We ran GLLB-SC on a nanosheet of ordered TlGaSe0.5S0.5Te and found that its calculated direct gap E_g,dir is 1.898 eV.

We ran HSE06 on cubic titanium orthosilicate (space group F-43m, no. 216) and found that its calculated direct gap E_g,dir is 6.011 eV.

We ran GW (G₀W₀@PBE) on alpha-MgCl2 (space group R-3m) (+2.4% biaxial strain in the (0001) plane, other dimensions held) and found that its calculated direct gap E_g,dir is 7.856 eV. When unstrained MgCl2 (R-3m) is measured, the band gap is 9.2 eV.

When B-Ta2O5 (space group C2/c) (at 6 GPa) is calculated with r2SCAN+rVV10, the calculated direct gap E_g,dir is 3.929 eV. In the lab, Ta2O5 (Amm2) at ambient pressure shows a band gap of 4.0 eV (powder, diffuse reflectance).

We ran PBEsol on Mg2Ge2N3Cl3 (space group R3) (+2.4% biaxial strain in the (10-10) plane) and found that its calculated direct gap E_g,dir is 1.682 eV.

We ran HSE06@PBE on 1T-stannic selenide ((0001) in-plane biaxial strain of -1.5%, no out-of-plane cell relaxation) and found that its calculated direct gap E_g,dir is 1.757 eV. When unstrained SnSe2 (CdI2 type, P-3m1) is measured, the smallest direct gap is 1.62 eV (single crystal, 300 K, forbidden direct transitions, optical absorption edge).

When alpha-caesium lead bromide is calculated with HSE06@PBE, the calculated direct gap E_g,dir is 2.256 eV.

When BaSrNCl (space group R3m) (on the lattice of BaSrNBr) is calculated with WC, the calculated direct gap E_g,dir is 1.662 eV.

When Pb2ZrHfO6 (space group P4/mmm) is calculated with mBJ, the calculated direct gap E_g,dir is 3.471 eV.

When Hf3Si3N8 (space group Pm) is calculated with HSE06@PBE, the calculated direct gap E_g,dir is 3.550 eV.

We ran HSE06@PBE on Mg3GeO4 (space group Cm) and found that its calculated direct gap E_g,dir is 3.726 eV.

When monoclinic B2NP (space group C2/m, no. 12) is calculated with HSE06@PBE, the calculated direct gap E_g,dir is 1.632 eV.

We ran HSE06@PBE on monoclinic zirconium(IV) iodide (space group P2/c, no. 13) and found that its calculated direct gap E_g,dir is 2.961 eV.

We ran B3PW91 on KF (space group Fm-3m) and found that its calculated direct gap E_g,dir is 8.781 eV. Measurements on it find a band gap of 10.9 eV.

We ran PBE0@PBE on gamma-GaSe (space group R3m) (-2% biaxial strain in the (0001) plane) (remark: doubtful: the step to a band edge, which was taken from another method's bands, may not hold here) and found that its calculated direct gap E_g,dir is 2.597 eV. In the lab, unstrained GaSe (R3m) shows a band gap of 2.0 eV.

We ran HSE06@PBE on monoclinic Ba2LaNbO6 (space group C2/m, no. 12) ((001) biaxial strain, ε = +2%) and found that its calculated direct gap E_g,dir is 5.107 eV.

When rhombohedral Cd2TiSnO6 (space group R3, no. 146) ((0001) biaxial strain, ε = -1%) is calculated with HSE06, the calculated direct gap E_g,dir is 4.012 eV.

When hexagonal ordered Si0.5Ge0.5 (space group P63mc, no. 186) is calculated with PBE0, the calculated direct gap E_g,dir is 1.672 eV.

We ran r2SCAN on Ge5Si (space group Imm2) (+0.75% biaxial strain in the (001) plane) and found that its calculated direct gap E_g,dir is 0.776 eV.

We ran r2SCAN on a nanosheet of WSSe (strained -1.6% along both in-plane axes) and found that its calculated direct gap E_g,dir is 2.025 eV.

When trigonal ordered Na0.5Li2.5P (space group P3m1, no. 156) ((0001) biaxial strain, ε = -1%) is calculated with GW (G₀W₀@PBE), the calculated direct gap E_g,dir is 2.447 eV.

When a nanosheet of molybdenum(IV) sulfide (uniaxially strained by +3% along a shortest lattice vector) is calculated with revPBE, the calculated direct gap E_g,dir is 1.505 eV.

We ran r2SCAN on tetragonal ordered W0.75Mo0.25O3 (space group I4mm, no. 107) (-0.8% strain applied along the [001] axis) and found that its calculated direct gap E_g,dir is 0.691 eV.

When monoclinic ordered Zr0.25Ti0.75O2 (space group Pm, no. 6) (+2% strain applied along the [100] axis) is calculated with PBEsol, the calculated direct gap E_g,dir is 3.127 eV.

When hexagonal ordered W0.5Mo0.5SSe (space group P-6m2, no. 187) is calculated with PBE+D3(BJ), the calculated direct gap E_g,dir is 1.155 eV. As measured, W0.5Mo0.5SSe (alloy, P63/mmc) has an optical gap of 1.74 eV (nanostructure, UV-Vis absorbance).

We ran r2SCAN on ferroelectric lithium metatantalate ((0001) biaxial strain, ε = +2.25%) and found that its calculated direct gap E_g,dir is 4.167 eV. In the lab, unstrained LiTaO3 (R3c) shows a smallest direct gap of 4.9 eV (298 K).

When matlockite (PbFCl) (space group P4/nmm) is calculated with LDA, the calculated direct gap E_g,dir is 3.088 eV. Experiment gives PbFCl (P4/nmm) an optical gap of 4.59 eV (single crystal, transmission edge).

We ran LDA on ZnSn3O4 (space group P4mm) (at 6 GPa) and found that its calculated direct gap E_g,dir is 1.375 eV.

We ran HSE06@PBE on orthorhombic BaPbZr2O6 (space group Pmm2, no. 25) and found that its calculated direct gap E_g,dir is 5.063 eV.

When SnZnO2 (space group P4mm) is calculated with PBE+D3, the calculated direct gap E_g,dir is 1.033 eV.

When orthorhombic Na2ZnGeO4 (space group C2221, no. 20) is calculated with PBE, the calculated direct gap E_g,dir is 2.849 eV.

When tetragonal silicon(IV) oxide (space group P41212, no. 92) (at p = 4 GPa) is calculated with rSCAN, the calculated direct gap E_g,dir is 6.672 eV. Measurements on SiO2 (P42/mnm) at ambient pressure find an optical gap of 8.75 eV (single crystal, 290 K, optical absorption threshold).